Calculated properties

Calculations on hcp Mg (-2% biaxial strain in the (0001) plane) with GGA-PBEsol (remark: doubtful) yield an energy relative to the unstrained cell of 4.762 meV/atom. With revPBE+D3(BJ), we obtain for La2SnN2S2 (#187) a theoretical band gap of 0.00 eV. Calculations on TaNbO4 (#65) with LDA (remark: doubtful: it includes the strain energy of another functional's geometry) yield a formation energy of -2.94 eV per atom. With HSEsol, we obtain for a 2D form of BiScSeTe2 (+4.8% uniaxial strain along a shortest lattice vector) an electron affinity of 4.67 eV. With GGA-PBE, we obtain for a 2D form of WSe2 an ionization potential of 5.09 eV. With GGA-PBE, we obtain for ZrWGa6 (#12) (-2% biaxial strain in the (010) plane) a volume of 16.1 Å³ per atom. Calculations on LuFe2O4 (#166) (spins alternating (10-10) planes) with GGA-PBEsol yield a density of 7.067 g/cm³ and a mean distance to the nearest neighbour of 1.978 Å. With r²SCAN, we obtain for Ti12In2TlSn (#187) a volume of 18.0 Å³ per atom. With LDA, we obtain for GeBiSb3S7 (P3m1) (remark: doubtful: the gap is so narrow that the bands may be crossed or inverted) a theoretical band gap of 0.10 eV. Calculations on rutile SnO2 (P42/mnm) with LDA yield a volume of 11.7 Å³ per atom. In experiments on it, the volume is 11.92 Å³/atom (diffraction). Calculations on Ga2Al2As3Bi (#6) (-1.5% biaxial strain in the (001) plane) with GGA-PBE yield a theoretical band gap of 0.00 eV. Calculations on magnesite (MgCO3) (#167) with LDA (remark: doubtful) yield a lowest optical phonon at the zone centre (negative if imaginary) of 222.8 cm⁻¹. Calculations on LiOH (#129) (-2% biaxial strain in the (001) plane) with r2SCAN+D3(BJ) yield a mean electron effective mass of 0.70 electron masses. Calculations on Sr2ZrTiO6 (I4/m) with PBE+U (remark: doubtful: it includes the strain energy of another functional's geometry) yield an energy relative to the Pmm2 structure of -30.42 meV/atom. With LAK, we obtain for Ga4Sn3Pb (#121) a theoretical band gap of 0.00 eV. With GGA-PBE, we obtain for TaMoN2 (#174) a density of 11.27 g/cm³, a mean distance to the nearest neighbour of 2.072 Å, a lattice constant a of 5.190 Å, a lattice constant c of 5.777 Å and a mean distance from the Mo site to its 6 nearest neighbours of 2.155 Å.